Compound	Symmetry	Functional	Mean atomic volume [A^3/atom]	measured
trilithium arsenide	P6₃/mmc	rSCAN	16.0	volume 16.27 Å³/atom (diffraction)